First-principles data

NiCo2Fe (P3m1, no. 156)
functional: DFT-PBE
electronic density of states near the Fermi level (within about 0.2 eV): 0.875 states/eV per atom
mean Fermi velocity ⟨v_F⟩: 3.095 10⁵ m/s
spin polarisation of the electronic states near the Fermi level: -59.44 %
maximum spin magnetic moment on a single atom: 2.459 μ_B
orientationally averaged unscreened plasma frequency: 5.582 eV
free-carrier plasma energy in the ab plane: 5.824 eV

WZrHf2N4 (P2/m, no. 10)
functional: DFT-PBEsol
volume per atom: 11.1 Å^3/atom

VFeSr2O6 (P4/mmm, no. 123), at 16 GPa
functional: DFT (LDA)
electronic density of states near the Fermi level (within about 0.2 eV): 0.243 states/eV per atom
spin polarisation of the electronic states near the Fermi level: -40.46 %
maximum spin magnetic moment on a single atom: 2.090 μ_B

Cd2Cs5As3 (I4/mmm, no. 139)
functional: PET-OMat-S (machine-learned potential)
volume per atom: 38.1 Å^3/atom

VTiSiGe (Pm, no. 6)
functional: DFT-PBEsol
cell parameter a: 2.800 Å
lattice parameter b: 3.665 Å
length of lattice vector c: 5.647 Å
crystal density: 5.865 g/cc
mean nearest-neighbour (NN) spacing: 2.508 Å
lattice parameter β (conventional cell): 102.9 °

trigonal elemental selenium
functional: PBE+D3(BJ)
volume per atom: 24.4 Å^3/atom
expt.: volume 26.10 Å³/atom (diffraction)

Mo4Se7Te (Cm, no. 8), under uniaxial strain of +2% in the [001] direction
functional: HSE06@PBE
theoretical VBM–CBM gap: 1.18 eV

Tl3AsSe2S (Cm), at 8 GPa
functional: DFT-PBEsol
d_max from Se to its first coordination shell: 2.403 Å
volume strain ε_V: -16.60 %

Sn3C2Ge (I-4m2, no. 119), +1.5% strain along [110], no Poisson relaxation
functional: DFT-PBE
mean nearest-neighbour (NN) spacing: 2.327 Å
d_min(Sn–first shell): 2.267 Å
d_max from Sn to its first coordination shell: 2.582 Å

PtTi2Se2Te4 (P3m1, no. 156)
functional: rev-vdW-DF2
volume per atom: 25.1 Å^3/atom

magnesium silicon nitride (P3m1, no. 156)
functional: DFT-PBE
volume per atom: 11.1 Å^3/atom

Ti2ZnSn (Pmmm), at 4.5 GPa
functional: PET-OMat-S (machine-learned potential)
wavenumber of the lowest-lying optical phonon at the Brillouin zone centre (negative if imaginary): 114.1 cm⁻¹

WMoTe4 (P-6m2), +0.5% biaxial strain in the (0001) plane
functional: optB88-vdW
volume per atom: 27.4 Å^3/atom

SnPb3Te4 (P4/mmm, no. 123)
functional: DFT-PBEsol
remark: doubtful: it includes the strain energy of another functional's geometry
formation energy per atom: -0.34 eV atom⁻¹

gallium monoselenide, nanosheet
functional: PBEsol+D3(BJ)
ionization potential: 5.85 eV

GaMo4Se4S4 (Cm, no. 8), under uniaxial strain of -2.25% in the [001] direction
functional: DFT-PBEsol
maximum spin magnetic moment on a single atom: 0.130 μ_B
E_strain: 3.802 meV atom⁻¹
σ_uniaxial (tensile > 0): -3.037 GPa